B3LYP gives Th3P4-type La3Se4 a net magnetic moment of 0.00 μB per atom.
r²SCAN+D3 predicts that MoF5 (space group C2/m) (remark: D3 may have made this false) has a net magnetic moment of 0.00 μB per atom.
r²SCAN-L predicts that PrAs (space group Fm-3m) has a lattice constant a of 6.089 Å. Experimentally, it has a = 6.009 Å (NaCl type).
r²SCAN+rVV10 predicts that CsCl-type TlBr (space group Pm-3m) has a longitudinal speed of sound of 2.41 km/s, a transverse speed of sound of 1.26 km/s and a Debye temperature of 134 K. Experiment gives it a longitudinal speed of sound of 2.133 km/s (CsCl type, single crystal, 293 K, Hill average of single-crystal constants, ultrasonic pulse), a transverse speed of sound of 1.096 km/s (CsCl type, single crystal, 298 K, Hill average of single-crystal constants, ultrasonic pulse) and a Debye temperature of 115.6 K (CsCl type, single crystal, 298 K, from elastic constants, Hill average of single-crystal constants, ultrasonic pulse).
vdW-DF3-opt2 gives PrB6 (space group Pm-3m) a volume of 10.1 Å³ per atom. Experimentally, it has a volume of 10.00 Å³/atom (diffraction).
revTPSS predicts that scheelite-type SrMoO4 has a lattice constant a of 5.426 Å and a lattice constant c of 12.002 Å. In the lab, it shows a = 5.403, c = 12.041 Å (powder XRD).
SCAN predicts that orthorhombic InVO4 has a formation energy of -2.29 eV per atom.
r²SCAN+D3 gives Cs2ZnGe3Se8 (space group P212121) a lattice constant a of 7.587 Å, a lattice constant b of 12.577 Å and a lattice constant c of 17.687 Å. As measured, it has a = 7.576, b = 12.619, c = 17.654 Å (293 K, diffraction, on the paper's own axes).
BLYP gives Ti2GeC MAX phase (space group P63/mmc) an isotropic shear modulus of 91.5 GPa, an isotropic Young's modulus of 225 GPa, an isotropic Poisson's ratio of 0.228, an elastic constant C11 of 258 GPa, an elastic constant C12 of 75.2 GPa and an elastic constant C13 of 78.4 GPa.
optB86b-vdW predicts that antifluorite Li2O has an isotropic shear modulus of 71.5 GPa, an isotropic Young's modulus of 166 GPa, an isotropic Poisson's ratio of 0.162, an elastic constant C11 of 206 GPa, an elastic constant C12 of 19.7 GPa and an elastic constant C13 of 19.7 GPa. In the lab, Li2O (Fm-3m) shows a Young's modulus of 140 GPa (ceramic), a C11 of 202 GPa (300 K, inelastic neutron scattering) and a C12 of 25 GPa.
revPBE predicts that CdCl2-type FeCl2 (remark: it relaxed far from the starting structure) has a formation energy of -0.70 eV per atom. In experiments on FeCl2 (R-3m), the formation enthalpy is -341.8 kJ/mol, or -1.181 eV/atom (298 K, review of thermochemical data).
r²SCAN+D3 predicts that millerite (NiS) (space group R3m) (remark: D3 may have made this false) has a volume of 13.4 Å³ per atom. As measured, it has a volume of 13.96 Å³/atom (diffraction).
revPBE+D3 predicts that Rb3Ta2AsS11 (space group Cc) has a volume of 25.2 Å³ per atom. In the lab, it shows a volume of 25.67 Å³/atom (100 K, diffraction).
PBE0 gives eulytine (Bi4Si3O12) a bulk modulus of 57 GPa.
BLYP predicts that NaV2O4 (space group C2/c) has a volume of 12.4 Å³ per atom. Experimentally, NaV2O4 (C2/c) has a volume of 11.58 Å³/atom (293 K, diffraction).
r²SCAN+D4 gives Ba9SrTi10O30 (space group P4) a formation energy of -3.46 eV per atom.
vdW-DF3-opt2 gives cubic perovskite BaZrO3 a bulk modulus of 160 GPa.
r²SCAN+rVV10 gives ThS (space group Fm-3m) a cohesive energy of 6.79 eV per atom. In the lab, ThS (Fm-3m) shows a cohesive energy of 6.55 eV per atom (heat of atomization).
HSE06 hybrid DFT predicts that orthorhombic LaScO3 (space group Pnma) has a volume of 13.2 Å³ per atom. In experiments on LaScO3 (Pnma), the volume is 13.31 Å³/atom (diffraction).
PBE0 gives CoPS3 (space group C2/m) a formation energy of -0.54 eV per atom.
HSE06+D3 predicts that Ba3Cr2O8 (space group R-3m) has a lattice constant a of 5.687 Å and a lattice constant c of 21.141 Å. Experiment gives it a = 5.745, c = 21.388 Å (296 K, diffraction).
vdW-DF-cx predicts that PdTe2 (space group P-3m1) has a lattice constant a of 4.053 Å and a lattice constant c of 5.091 Å. In experiments on PdTe2 (P-3m1), a = 4.035, c = 5.129 Å (Cd(OH)2 (C6) type, single crystal, X-ray diffraction).
DFT (PBEsol) gives post-perovskite CaPtO3 a bulk modulus of 165 GPa.
revTPSS predicts that CuAl2-type Fe2B has a formation energy of -0.36 eV per atom. Measurements on it find a formation enthalpy of -17 kcal/mol, or -0.246 eV/atom (298 K).
B3LYP gives monoclinic NiP2 (space group C2/c) a computed least direct gap of 2.13 eV. In experiments on it, the band gap is 0.73 eV (optical absorption edge at room temperature).
revPBE+D3 predicts that YbAgGe (space group P-62m) has a bulk modulus of 79 GPa.
r2SCAN meta-GGA gives Be4B (space group P4/nmm) a formation energy of -0.02 eV per atom. When Be4B (P4/nmm) is measured, the formation enthalpy is -18.8 kcal/mol (298 K).
B3LYP predicts that rock-salt RbCl (space group Fm-3m) has a formation energy of -2.16 eV per atom. Measurements on RbCl (Fm-3m) find a formation enthalpy of -430.5 kJ/mol (298 K).
HSE06 hybrid DFT predicts that pyrite-type OsSe2 has a computed least direct gap of 0.93 eV.
r2SCAN meta-GGA gives tetragonal MgF2 (remark: of the electrons alone, at long wavelengths) a refractive index of 1.40 and a birefringence of 0.0125. In the lab, MgF2 (P42/mnm) shows a refractive index of 1.38 (approximate) and a size of the birefringence of 0.012 (single crystal, at 589.3 nm).
rev-vdW-DF2 gives PdIn (space group Pm-3m) a longitudinal speed of sound of 3.91 km/s, a transverse speed of sound of 1.67 km/s and a Debye temperature of 213 K.
HSEsol predicts that MAX-phase V2GeC has a lattice constant a of 2.971 Å and a lattice constant c of 11.741 Å. When it is measured, a = 3.003, c = 12.256 Å (powder XRD).